Calculated properties

Experiment gives LaAg (Pm-3m) a bulk modulus of 48.9 GPa (270 K, from measured elastic constants). According to r2SCAN+D3, B2 LaAg has a bulk modulus B_0 of 58 GPa. According to r2SCAN+D3, Reuss's bound, as under hydrostatic pressure, Cs2HgCl4 (space group Pnma) has a bulk modulus B_0 of 11 GPa.